K2NiF4-type HfSr₂O₄ by PET-OMAD-S (machine-learned potential) -> volume 15.0 Å^3/atom
hexagonal NbYSe₄ (space group P6̄m2) by optB88-vdW -> formation energy per atom -0.98 eV per atom
hcp Pd (space group P63/mmc), +6.75% shear strain between [1-100] and [0001] by CHGNet 0.3.0 (machine-learned potential) -> energy difference ΔE with respect to the unstrained lattice 4.840 meV atom⁻¹, shear component of the stress tensor 1.404 GPa
tetragonal ordered Mg₀.₈Zn₀.₂O (space group I4/mmm) by rigid-ion Morse (force field) -> volume 9.4 Å^3/atom
orthorhombic IrS₂ (iridium disulfide) (space group Pnnm) by MACE-MPA-0 (machine-learned potential) -> volume 16.6 Å^3/atom [measured: IrS2 (Pnma): volume = 16.54 Å³/atom (diffraction)]
hexagonal ZnFeO₂ (space group P6̄m2) by PBEsol (remark: not the ground state) -> near-Fermi-level density of states (DOS, window half-width ≈ 0.2 eV) 0.727 states/eV per atom, average electron speed at the Fermi level 1.727 10⁵ m/s, electron spin polarization in an energy window around EF -96.14 %, maximum spin magnetic moment on a single atom 3.581 μ_B
TiPN3 (space group Amm2) by r2SCAN -> unit-cell edge length a 2.823 angstrom, unit-cell edge length b 5.312 angstrom, cell parameter along the c axis 8.483 angstrom, ρ_calc 3.155 g/cc, mean nearest-neighbor separation 1.694 angstrom
rhombohedral GaAlInYO₆ (space group R3), -0.5% (0001) biaxial strain by r2SCAN -> unit-cell edge length a 5.247 angstrom, cell parameter along the c axis 13.33 angstrom, ρ_calc 6.211 g/cc, mean nearest-neighbor separation 1.960 angstrom, smallest first-neighbour distance of indium 2.129 angstrom, longest In bond length in the first coordination shell 2.279 angstrom